DFT (r2SCAN) gives SnSSe (C2) a lattice constant a of 12.97 Å, a lattice constant b of 7.554 Å and a lattice constant c of 7.555 Å.

DFT (PBEsol) gives substitutional Cu in palladium (1 in 27) a lattice constant a of 3.867 Å, a mean distance from the doped site to its 12 nearest neighbours of 2.709 Å and a change in volume per atom of -0.718 %.

rev-vdW-DF2 gives Mo2S2SeTe (P3m1) a lattice constant a of 3.290 Å and a lattice constant c of 12.96 Å.

DFT (PBE) gives Ni-site Li (site 1 of 2) in Ni2ZrTiO6 (R3) (1 in 8) a lattice constant a of 5.207 Å, a lattice constant c of 13.84 Å, a mean distance from the doped site to its 6 nearest neighbours of 2.175 Å and a change in volume per atom of -0.558 %.

DFT (PBEsol) gives Si-site Ga in beta-silicon carbide (1 in 16) a lattice constant a of 4.376 Å, a mean distance from the doped site to its 4 nearest neighbours of 1.997 Å and a change in volume per atom of 1.155 %.

PBE+D3(BJ) gives Ga-site Sn (next to 1 Ga and 3 Se) in InGa3Se2S2 (P3m1) (1 in 12) a lattice constant a of 3.777 Å, a lattice constant c of 15.77 Å, a mean distance from the doped site to its 4 nearest neighbours of 2.641 Å and a change in volume per atom of 1.233 %.

DFT (PBEsol) predicts that PtPd3Ni2Si3 (Amm2) has a lattice constant a of 3.521 Å, a lattice constant b of 10.57 Å, a lattice constant c of 6.276 Å, a density of 10.18 g/cm³, a mean distance to the nearest neighbour of 2.357 Å and a shortest distance between two atoms of 2.302 Å.

DFT (PBEsol) gives a sheet of AuBr a lattice constant a of 5.756 Å, a lattice constant b of 5.885 Å and a height between the outermost atoms of 4.010 Å.

DFT (PBEsol) gives PdPtTe2 (P2_1/m) a lattice constant a of 6.885 Å, a lattice constant b of 3.970 Å, a lattice constant c of 6.902 Å, a density of 10.39 g/cm³, a mean distance to the nearest neighbour of 2.596 Å and a β of the conventional cell of 109.5 °.

DFT (PBEsol) gives Sc2InN3 (P-3m1) a lattice constant a of 3.216 Å and a lattice constant c of 15.53 Å.

DFT (PBEsol) predicts that O-site F in magnesium oxide (1 in 16) has a lattice constant a of 4.258 Å, a mean distance from the doped site to its 6 nearest neighbours of 2.219 Å and a change in volume per atom of 3.456 %.

DFT (PBEsol) gives TiW (Cmmm) a lattice constant a of 3.138 Å, a lattice constant b of 4.508 Å, a lattice constant c of 4.423 Å, a density of 12.30 g/cm³, a mean distance to the nearest neighbour of 2.712 Å and a shortest distance between two atoms of 2.712 Å.

DFT (PBE) gives InAl2P3 (Cm) a lattice constant a of 6.906 Å, a lattice constant b of 11.96 Å and a lattice constant c of 6.539 Å.

DFT (r2SCAN) gives Mg2GeHfO6 (R3) a lattice constant a of 5.137 Å and a lattice constant c of 13.81 Å.

As measured, KBiF6 (Ia-3) has a = 10.34 Å (diffraction). DFT (PBE) gives potassium hexafluorobismuthate (Ia-3) a lattice constant a of 10.66 Å.

In experiments on BN (R3m), a = 2.507, c = 10 Å (rhombohedral) and the density is 2.25 g/cm³ (rhombohedral). rev-vdW-DF2 predicts that r-boron nitride (R3m) has a lattice constant a of 2.513 Å, a lattice constant c of 9.739 Å, a density of 2.321 g/cm³, a mean distance to the nearest neighbour of 1.451 Å and a mean spacing of the layers of 3.247 Å.

DFT-LDA predicts that GeC7 (P-43m) has a lattice constant a of 3.818 Å.

DFT (PBEsol) predicts that MgZnSSe (P3m1) has a lattice constant a of 3.972 Å, a lattice constant c of 6.576 Å, a density of 3.709 g/cm³, a mean distance to the nearest neighbour of 2.419 Å and a shortest distance between two atoms of 2.394 Å.

DFT (PBEsol) predicts that KRbAgAlF6 (F-43m) has a lattice constant a of 8.423 Å.

DFT (PBE) predicts that LiTi2S4 (Fd-3m) has a lattice constant a of 10.16 Å, a density of 2.923 g/cm³, a mean distance to the nearest neighbour of 2.377 Å and a mean distance from Li to its 4 nearest neighbours of 2.344 Å.

DFT (PBEsol) gives Na-site Ba in NaLiNb2O6 (R3) (1 in 4) a lattice constant a of 5.456 Å, a lattice constant c of 13.84 Å, a mean distance from the doped site to its 6 nearest neighbours of 2.648 Å and a change in volume per atom of 4.536 %.

DFT (PBE) gives Pd-site Ag (site 1 of 2) in Pd3Li3Al2 (Pmm2) (1 in 12) a lattice constant a of 4.295 Å, a lattice constant b of 5.685 Å, a lattice constant c of 4.752 Å, a mean distance from the doped site to its 12 nearest neighbours of 2.765 Å and a change in volume per atom of 0.932 %.

DFT (r2SCAN) predicts that Y substituting for Sc in ScTe (P63/mmc) (25% Y) has a lattice constant a of 4.178 Å, a lattice constant c of 14.01 Å, a mean distance from the doped site to its 6 nearest neighbours of 3.074 Å and a change in volume per atom of 3.766 %.

DFT (PBE) gives Te-site As in ordered CdS0.5Te0.5 (P-4m2) (1 in 8) a lattice constant a of 4.379 Å, a lattice constant c of 6.285 Å, a mean distance from the doped site to its 4 nearest neighbours of 2.614 Å and a change in volume per atom of -1.475 %.

DFT (PBE) gives Li2AgAlN2 (Pmn2_1) a lattice constant a of 3.218 Å, a lattice constant b of 8.269 Å, a lattice constant c of 4.843 Å, a density of 4.555 g/cm³, a mean distance to the nearest neighbour of 1.995 Å and a shortest distance between two atoms of 1.847 Å.

DFT (PBE) predicts that Hf2TiN3 (I4/mmm) has a lattice constant a of 3.151 Å, a lattice constant c of 13.44 Å, a density of 11.12 g/cm³, a mean distance to the nearest neighbour of 2.186 Å and a shortest distance between two atoms of 2.142 Å.

In the lab, CoGa (Pm-3m) shows a = 2.87 Å (CsCl (B2) type). DFT (PBE) gives B2 CoGa a lattice constant a of 2.882 Å, a density of 8.929 g/cm³, a mean distance to the nearest neighbour of 2.496 Å and a mean distance from Ga to its 8 nearest neighbours of 2.496 Å.

DFT (PBE) predicts that a (11-20) film of InN (about 7 Å thick) has a lattice constant a of 5.777 Å, a lattice constant b of 6.188 Å, a mean distance to the nearest neighbour of 2.123 Å and a height between the outermost atoms of 5.483 Å.

DFT (PBEsol) gives Se-site Sb in PdSeS (Pca2_1) (1 in 8) a lattice constant a of 5.737 Å, a lattice constant b of 6.842 Å, a lattice constant c of 5.799 Å, a mean distance from the doped site to its 3 nearest neighbours of 2.548 Å and a change in volume per atom of -5.387 %.

DFT (r2SCAN) gives ThRh2Si2 (I4/mmm) a lattice constant a of 4.106 Å, a lattice constant c of 10.11 Å, a density of 9.623 g/cm³, a mean distance to the nearest neighbour of 2.572 Å and a shortest distance between two atoms of 2.426 Å.

Experiment gives LiCu2P2 (I4/mmm) a = 3.887, c = 9.55 Å (diffraction). DFT (PBE) gives LiCu2P2 (I4/mmm) a lattice constant a of 3.911 Å, a lattice constant c of 9.557 Å, a density of 4.453 g/cm³, a mean distance to the nearest neighbour of 2.399 Å and a shortest distance between two atoms of 2.159 Å.

DFT (PBEsol) predicts that Ta-site Ti in γ-Ba4Ta2O9 (P6_3/m) (1 in 4) has a lattice constant a of 6.023 Å, a lattice constant c of 16.42 Å, a mean distance from the doped site to its 3 nearest neighbours of 1.836 Å and a change in volume per atom of -1.005 %.